{"formula": "B2 ruthenium aluminide", "sg": "Pm-3m", "case": "shear strain of +3% between the [001] and [110] directions", "xc": "HSE", "remark": "without LO-TO splitting", "highest phonon wavenumber at q = 0 (without LO–TO splitting) [cm^-1]": 339}
{"formula": "Ga3N2As", "sg": "P3m1", "case": "-2% biaxial strain in the (10-10) plane", "xc": "r²SCAN", "remark": "without LO-TO splitting", "highest phonon wavenumber at q = 0 (without LO–TO splitting) [cm^-1]": 672}
{"formula": "orthorhombic BeHgZnSe3", "sg": "Imm2", "case": "fixed BeHgZnS3 cell", "xc": "GGA-PBEsol", "remark": "without LO-TO splitting", "highest phonon wavenumber at q = 0 (without LO–TO splitting) [cm^-1]": 565}
{"formula": "orthorhombic MnFeInGa", "sg": "Pmmm", "xc": "SevenNet-l3i5 (machine-learned potential)", "remark": "doubtful: it relaxed to a cell whose proportions differ from the given one's by over 8%; without LO-TO splitting", "highest phonon wavenumber at q = 0 (without LO–TO splitting) [cm^-1]": 231}
{"formula": "orthorhombic Sr3Ga2SnPb", "sg": "Imm2", "case": "fixed Sr3Ga2SnGe cell", "xc": "GGA-PBEsol", "remark": "without LO-TO splitting", "highest phonon wavenumber at q = 0 (without LO–TO splitting) [cm^-1]": 271}
{"formula": "monoclinic Si3C2", "sg": "Cm", "xc": "r²SCAN", "remark": "without LO-TO splitting", "highest phonon wavenumber at q = 0 (without LO–TO splitting) [cm^-1]": 939}
{"formula": "tetragonal Au4Al3", "sg": "I4/mmm", "case": "shear strain of +1.8% between the [110] and [001] directions", "xc": "EAM (force field)", "remark": "doubtful: it relaxed to a cell whose proportions differ from the given one's by over 8%; without LO-TO splitting", "highest phonon wavenumber at q = 0 (without LO–TO splitting) [cm^-1]": 218}
{"formula": "pyrite-type zinc peroxide", "xc": "LDA+U", "remark": "without LO-TO splitting", "highest phonon wavenumber at q = 0 (without LO–TO splitting) [cm^-1]": 916}
{"formula": "monoclinic ordered Rb0.5K0.5O", "sg": "C2/c", "case": "uniaxially strained by +2.25% along [001], zero transverse strain", "xc": "GGA-PBEsol", "remark": "without LO-TO splitting", "highest phonon wavenumber at q = 0 (without LO–TO splitting) [cm^-1]": 839}
{"formula": "AlSnSe3", "sg": "P-31m", "case": "on the lattice of InSnSe3", "xc": "LDA", "remark": "without LO-TO splitting", "highest phonon wavenumber at q = 0 (without LO–TO splitting) [cm^-1]": 297}
{"formula": "rhombohedral CuScSi2O6", "sg": "R32", "xc": "SevenNet-0 (machine-learned potential)", "remark": "without LO-TO splitting", "highest phonon wavenumber at q = 0 (without LO–TO splitting) [cm^-1]": 808}
{"formula": "trigonal V2Fe", "sg": "P-3m1", "xc": "GGA-PBEsol", "remark": "without LO-TO splitting", "highest phonon wavenumber at q = 0 (without LO–TO splitting) [cm^-1]": 316}
{"formula": "double perovskite Ba2ScSbO6", "case": "+1.5% biaxial strain parallel to (001)", "xc": "N12", "remark": "without LO-TO splitting", "highest phonon wavenumber at q = 0 (without LO–TO splitting) [cm^-1]": 738}
{"formula": "cyclohexaselenium (selenium)", "case": "at 4 GPa", "xc": "LDA", "remark": "without LO-TO splitting", "highest phonon wavenumber at q = 0 (without LO–TO splitting) [cm^-1]": 188, "measured": "Se (trigonal, P3121) at ambient pressure: highest zone-centre phonon = 233 cm⁻¹ (vibrational spectroscopy)"}
{"formula": "tetragonal HfPd6Zn", "sg": "P4/mmm", "xc": "SevenNet-0 (machine-learned potential)", "remark": "without LO-TO splitting", "highest phonon wavenumber at q = 0 (without LO–TO splitting) [cm^-1]": 172}
{"formula": "monoclinic YScC", "sg": "P2/m", "case": "+0.8% [010] uniaxial strain", "xc": "GGA-PBEsol", "remark": "without LO-TO splitting", "highest phonon wavenumber at q = 0 (without LO–TO splitting) [cm^-1]": 535}
{"formula": "orthorhombic BiInS3", "sg": "Cmc21", "xc": "HSE06+D3(BJ)", "remark": "without LO-TO splitting", "highest phonon wavenumber at q = 0 (without LO–TO splitting) [cm^-1]": 351}
{"formula": "Cu2In", "sg": "Cmcm", "case": "at 8 GPa", "xc": "HSE", "remark": "without LO-TO splitting", "highest phonon wavenumber at q = 0 (without LO–TO splitting) [cm^-1]": 222}
{"formula": "TiMoN", "sg": "P4/nmm", "xc": "optB88-vdW", "remark": "without LO-TO splitting", "highest phonon wavenumber at q = 0 (without LO–TO splitting) [cm^-1]": 613}
{"formula": "cubic Mg4HfGeO8", "sg": "F-43m", "xc": "r²SCAN", "remark": "without LO-TO splitting", "highest phonon wavenumber at q = 0 (without LO–TO splitting) [cm^-1]": 826}
{"formula": "trigonal Na6OSe2", "sg": "P-3m1", "case": "fixed Na6OTe2 cell", "xc": "r²SCAN+D4", "remark": "without LO-TO splitting", "highest phonon wavenumber at q = 0 (without LO–TO splitting) [cm^-1]": 356}
{"formula": "CaMg2P2", "sg": "P-3m1", "xc": "GGA-PBEsol", "remark": "without LO-TO splitting", "highest phonon wavenumber at q = 0 (without LO–TO splitting) [cm^-1]": 326}
{"formula": "tetragonal YSbOS2", "sg": "P4/nmm", "xc": "LDA", "remark": "without LO-TO splitting", "highest phonon wavenumber at q = 0 (without LO–TO splitting) [cm^-1]": 549}
{"formula": "half-Heusler MgPtSb", "case": "-1% biaxial strain parallel to (110)", "xc": "r²SCAN", "remark": "without LO-TO splitting", "highest phonon wavenumber at q = 0 (without LO–TO splitting) [cm^-1]": 249}